{"compound": "monoclinic ordered In₀.₇₅Ga₀.₂₅Sb", "space_group": "Cm", "system": "(010) slab, thickness t = 4.6 Å", "method": "PBE", "ionization energy [eV]": 4.82}
{"compound": "AlGaP2", "space_group": "P3m1", "system": "(11-20) surface, 7.8 Å film", "method": "LAK", "ionization energy [eV]": 6.10}
{"compound": "trigonal LiAlS₂", "space_group": "P3m1", "method": "revPBE", "calculated band gap [eV]": 1.59}
{"compound": "PtNiSi₂", "system": "(010)-oriented film, ca. 11 Å thick, in the ordered crystal's own setting", "method": "PBEsol", "work function [eV]": 4.93}
{"compound": "berndtite (SnS₂)", "space_group": "P3̄m1", "system": "two-dimensional crystal, 1L", "method": "r2SCAN+D3(BJ)", "electron affinity [eV]": 5.17, "experiment": "SnS2 (P-3m1): electron affinity = 4.2 eV"}
{"compound": "rhombohedral CoFe", "space_group": "R3̄m", "system": "(112̄0) slab, thickness t = 7.6 Å", "method": "PBE", "mean distance to the nearest neighbour [Å]": 2.423, "distance between the film's outermost nuclei [Å]": 6.340, "shortest distance between two atoms [Å]": 2.366}
{"compound": "NbWS4", "space_group": "P-6m2", "system": "neutral W interstitial, 24-atom cell", "method": "r2SCAN", "remark": "doubtful: the average over energy may be far from the value at the Fermi level itself, and can even change the other way", "density of states within about 0.4 eV of the Fermi level [states/eV per atom]": 0.301}
{"compound": "cubic OsO₃", "space_group": "Pm3̄m", "system": "nitrogen on the oxygen site, site fraction 1/24", "method": "LDA", "density of states within about 0.4 eV of the Fermi level [states/eV per atom]": 0.360}
{"compound": "orthorhombic NaAlO₂", "space_group": "Pna2₁", "system": "(010) slab, thickness t = 10.6 Å", "method": "AM05", "remark": "doubtful: it includes the strain energy of another functional's geometry", "surface energy [J/m2]": 1.48}
{"compound": "rhombohedral Sb₂Se₃", "space_group": "R3̄m", "system": "two-dimensional crystal, 1L", "method": "HSE06+D3(BJ)", "calculated band gap [eV]": 1.04, "experiment": "bulk Sb2Se3 (orthorhombic, Pnma): band gap = 1.2 eV"}
{"compound": "rhombohedral GeCrTe₃", "space_group": "R3̄", "method": "LDA+U", "largest spin moment on one atom [μB]": 3.405, "experiment": "ordered moment = 3 μB (layered van der Waals crystal, ferromagnetic, single crystal, for Cr, 10 K, magnetization)"}
{"compound": "tetragonal InGaAl₂Sb₄", "space_group": "I4̄2m", "method": "LDA", "hole mass (harmonic mean over directions) [m_e]": 0.104, "shear modulus (Hill average) [GPa]": 30.04, "Young's modulus (Hill average) [GPa]": 76.02, "highest zone-centre vibration of the computed cell [cm⁻¹]": 324.1, "energy of mixing from InAlSb2 and GaAlSb2 in the P-4m2 structure [meV/atom]": -0.983, "Poisson's ratio (Hill average)": 0.266}
{"compound": "trigonal Ga₃SbAs₂", "space_group": "P3m1", "system": "(112̄0) slab, thickness t = 6.3 Å", "method": "PBE", "electron affinity [eV]": 4.58}
{"compound": "orthorhombic Nb₂VSn", "space_group": "Ama2", "system": "(010) slab, thickness t = 7.3 Å", "method": "r2SCAN", "density of states within about 0.2 eV of the Fermi level [states/eV per atom]": 1.009}
{"compound": "alpha-SnO", "space_group": "P4/nmm", "system": "two-dimensional crystal, 1L", "method": "r2SCAN+rVV10", "cleavage energy [J/m2]": 0.50}
{"compound": "tetragonal ordered Hf₀.₅Zr₀.₅N", "space_group": "P4/mmm", "system": "(110) slab, thickness t = 9.0 Å", "method": "PBEsol", "surface energy [J/m2]": 1.69}